At the r²SCAN level, UHf2C3 (P-3m1) shows a highest magnetic moment on any atom of 0.99 μ_B, a μ0M of 0.00 T, a magnitude of the spin polarisation P at the Fermi energy of 0.00 % and a lowest energy among non-FM spin configurations, referenced to FM of -12 meV per magnetic atom.

According to r²SCAN, KSc2PaS4 (R-3m) has a highest magnetic moment on any atom of 0.56 μ_B, a μ0M of 0.00 T, a magnitude of the spin polarisation P at the Fermi energy of 0.00 % and a lowest energy among non-FM spin configurations, referenced to FM of -11 meV per magnetic atom.

At the r²SCAN level, gadolinium(III) nitride (Fm-3m) shows a highest magnetic moment on any atom of 6.93 μ_B, a μ0M of 2.65 T, a magnitude of the spin polarisation P at the Fermi energy of 100 % and a lowest energy among non-FM spin configurations, referenced to FM of 10 meV per magnetic atom. Experiment gives GdN (Fm-3m) a saturation moment per atom of 3.5 μB. Experiment gives GdN (Fm-3m) an ordered moment of 7 μB (film, 79.4 nm, for Gd, SQUID saturation magnetisation).

At the r²SCAN level, Cr6C5 (C2/m) shows a highest magnetic moment on any atom of 1.52 μ_B, a μ0M of 0.00 T, a magnitude of the spin polarisation P at the Fermi energy of 0.00 % and a lowest energy among non-FM spin configurations, referenced to FM of -44 meV per magnetic atom.

According to r²SCAN, Eu2Te4O11 (C2/c) (remark: the magnetic order is undecided) has a highest magnetic moment on any atom of 5.97 μ_B, a μ0M of 0.55 T and a lowest energy among non-FM spin configurations, referenced to FM of 0.0 meV per magnetic atom.

According to r²SCAN+U, NaLiCa2Mn2V4(PO4)6 (P1) has a highest magnetic moment on any atom of 4.31 μ_B, a μ0M of 0.00 T and a lowest energy among non-FM spin configurations, referenced to FM of -39 meV per magnetic atom.

At the r²SCAN+U level, RaMnO3 (P63/mmc) shows a highest magnetic moment on any atom of 2.55 μ_B, a μ0M of 0.00 T and a lowest energy among non-FM spin configurations, referenced to FM of -103 meV per magnetic atom.

According to r²SCAN+rVV10, V2Mn3As3 (P6_3/mcm) has a highest magnetic moment on any atom of 3.70 μ_B, a μ0M of 0.90 T, a magnitude of the spin polarisation P at the Fermi energy of 9 % and a lowest energy among non-FM spin configurations, referenced to FM of 22 meV per magnetic atom.

At the r²SCAN level, Sr2Bi3FeO12 (P-1) shows a highest magnetic moment on any atom of 2.35 μ_B, a μ0M of 0.00 T and a lowest energy among non-FM spin configurations, referenced to FM of -5 meV per magnetic atom.

At the r²SCAN level, Nb4O5 (P42/nmc) shows a highest magnetic moment on any atom of 0.17 μ_B, a μ0M of 0.00 T and a lowest energy among non-FM spin configurations, referenced to FM of -13 meV per magnetic atom.

At the r²SCAN+rVV10 level, manganese(III) bromide (Fddd) shows a highest magnetic moment on any atom of 3.76 μ_B, a μ0M of 0.00 T and a lowest energy among non-FM spin configurations, referenced to FM of -18 meV per magnetic atom.

At the r²SCAN level, Mn5Ge3 (P63/mcm) shows a highest magnetic moment on any atom of 3.46 μ_B, a μ0M of 1.60 T, a magnitude of the spin polarisation P at the Fermi energy of 9 % and a lowest energy among non-FM spin configurations, referenced to FM of 13 meV per magnetic atom. Measurements on it find an ordered moment of 2.35 μB (hexagonal Mn5Si3-type (D8_8), powder, for Mn, 50 K, vibrating sample magnetometry) and a saturation magnetisation of 1.24 T.

According to HSE, Sr6Pb7Mn13O39 (P1) (remark: the magnetic order is undecided) has a highest magnetic moment on any atom of 2.46 μ_B, a μ0M of 0.05 T and a lowest energy among non-FM spin configurations, referenced to FM of -1 meV per magnetic atom.

At the r²SCAN+U+rVV10 level, Na3Fe4O8 (P-1) (remark: the magnetic order is undecided) shows a highest magnetic moment on any atom of 3.96 μ_B, a μ0M of 0.63 T and a lowest energy among non-FM spin configurations, referenced to FM of -7.2 meV per magnetic atom.

According to r²SCAN, GdNb4Se8 (P63/mmc) (remark: the magnetic order is undecided) has a highest magnetic moment on any atom of 6.99 μ_B, a μ0M of 0.30 T, a magnitude of the spin polarisation P at the Fermi energy of 29 % and a lowest energy among non-FM spin configurations, referenced to FM of 0.0 meV per magnetic atom.

At the r²SCAN+U level, Ba2Sr2BiNi8V7O32 (P1) shows a highest magnetic moment on any atom of 1.69 μ_B, a μ0M of 0.00 T and a lowest energy among non-FM spin configurations, referenced to FM of -12 meV per magnetic atom.